K4Au4SeS3 [No. 6] by PBEsol -> mean electronic relative permittivity 4.487, long-wavelength refractive index (mean over directions) 2.118
tetragonal Cu2HgI4 by HSE06 -> lowest optical phonon at the zone centre (negative if imaginary) 38.78 cm⁻¹
Mg3Nb2O8 [No. 12], -3% [001] uniaxial strain by HISS (remark: without LO-TO splitting) -> top optical phonon 902 cm-1
BaAuSi [No. 194] by vdW-DF3-opt2 -> density of states within about 0.2 eV of the Fermi level 0.745 states/eV per atom
HfSc3Ga4Sb4 [I4mm] by r²SCAN+rVV10 -> volume 21.6 Å³/atom
Ag2Al [No. 36] by r2SCAN (remark: without LO-TO splitting) -> top optical phonon 266 cm-1
CdZn4S4Se [No. 160] by r2SCAN -> lowest optical phonon at the zone centre (negative if imaginary) 33.01 cm⁻¹, lattice thermal conductivity across the c axis at 300 K 7.867 W/(m K)
YGa3Al2 [No. 164] by PBEsol -> phonon-limited resistivity at 300 K 14.1 μΩ cm
NiSi2 [No. 123] by WC -> volume 13.1 Å³/atom; vs experiment: NiSi2 (Fm-3m): volume 13.17 Å³/atom (diffraction)
Ca2RuH6 [No. 225] by PBEsol -> bulk modulus 61 GPa
V4GaGe [No. 123], under biaxial strain of +2% in the (001) plane by r2SCAN -> density of states within about 0.2 eV of the Fermi level 0.783 states/eV per atom, energy relative to the unstrained cell 11.32 meV/atom, mean in-plane stress, positive in tension 6.218 GPa
BeHg2Te3 [P3m1] by AK13 (remark: doubtful) -> mean electronic relative permittivity 10.26, long-wavelength refractive index (mean over directions) 3.204
ZnHg2SSe2 [No. 36] by PBEsol -> bulk modulus 59 GPa
FrKBr2 [No. 166], lattice fixed to that of FrKCl2 by HSE06+BSE -> refractive index at 589 nm with excitons 1.869
Sc2Mn3RuSi4 [No. 21] by r2SCAN -> mean distance from Ru to its 4 nearest neighbours 2.390 Å
AlTe [No. 225] by HSE06 -> density of states within about 0.2 eV of the Fermi level 0.425 states/eV per atom, mean Fermi velocity 10.04 10⁵ m/s
La3ScS4 [Cmmm] by PBEsol -> elastic Debye temperature 326.7 K
MgPd2Cd3 [No. 191] by PBEsol -> density of states within about 0.2 eV of the Fermi level 0.391 states/eV per atom, shear modulus (Hill average) 26.73 GPa, Young's modulus (Hill average) 72.97 GPa, elastic constant C11 104.9 GPa, elastic constant C12 73.53 GPa, elastic constant C13 72.99 GPa
Na2MgHgF6 [R3] by revTPSS (remark: doubtful: it includes the strain energy of another functional's geometry) -> energy of formation -2.54 eV/atom
MgZrIrMn [No. 216] by HSE06 -> lowest optical phonon at the zone centre (negative if imaginary) 118.0 cm⁻¹
ZrAg2In [No. 10] by PBEsol -> lattice constant a 2.917 Å, lattice constant b 4.722 Å, lattice constant c 5.679 Å, density 8.954 g/cm³, mean distance to the nearest neighbour 2.780 Å, β of the conventional cell 91.08 °
Y5InN6 [No. 10], under biaxial strain of +1.6% in the (010) plane by PBEsol -> volume 14.4 Å³/atom
MgPtSi [No. 216] by PET-OMAD-S (machine-learned potential) -> longitudinal speed of sound in a polycrystal 4.384 km/s, transverse speed of sound in a polycrystal 1.832 km/s, elastic Debye temperature 238.5 K
Lu6AlGaN2 [No. 225], lattice fixed to that of Sc6AlGaN2 by PBEsol -> density of states within about 0.2 eV of the Fermi level 0.294 states/eV per atom